First-principles data

* Cu2CdSnTe4 (space group I-42m), +1.6% uniaxial strain along [001]: MACE-MPA-0 (machine-learned potential) mean atomic volume 31.4 Å3/atom
* Li2YAlSe2S2 (space group C2, no. 5): r2SCAN0 mean atomic volume 23.7 Å3/atom
* ZrSnTaSe4Te2 (space group Cm): r²SCAN mean atomic volume 29.3 Å3/atom
* YScAlN3 (space group P3m1, no. 156), ε_[1-100] = +2.4%, uniaxial: GGA-PBEsol mean atomic volume 11.4 Å3/atom
* NiSn (space group Pmmn, no. 59): AM05 mean atomic volume 16.2 Å3/atom; vs experimental value: NiSn (P63/mmc): volume 18.18 Å³/atom (diffraction)
* Ba2PtAl2 (space group R-3m): HSE12 mean atomic volume 33.7 Å3/atom
* TaPt2 (space group I4/mmm): SCAN mean atomic volume 15.7 Å3/atom; vs experimental value: TaPt2 (Cmcm): volume 15.90 Å³/atom (diffraction)
* Ga3Al2AsP4 (space group Imm2): GGA-PBEsol mean atomic volume 20.7 Å3/atom
* BaAuGe (space group P-6m2, no. 187): GGA-PBEsol mean atomic volume 27.3 Å3/atom
* ScMo5 (space group C2/m), at 3 GPa: GGA-PBEsol mean atomic volume 15.6 Å3/atom
* ZrNbV4 (space group F-43m, no. 216): rev-vdW-DF2 mean atomic volume 15.6 Å3/atom
* Ta5V (space group P4/mmm, no. 123): HISS mean atomic volume 17.3 Å3/atom
* Pt2Pd3Li (space group P4/mmm, no. 123): GGA-PBEsol mean atomic volume 14.1 Å3/atom
* BaMgZnGa2 (space group I-4m2, no. 119), ε_[110] = +1%, uniaxial: HSE06 mean atomic volume 24.3 Å3/atom
* Sc2Pb (space group P6_3/mmc, no. 194): HSE12+SOC mean atomic volume 23.2 Å3/atom
* Rb2AuCuTe2 (space group C2/m, no. 12): SOGGA11 mean atomic volume 48.8 Å3/atom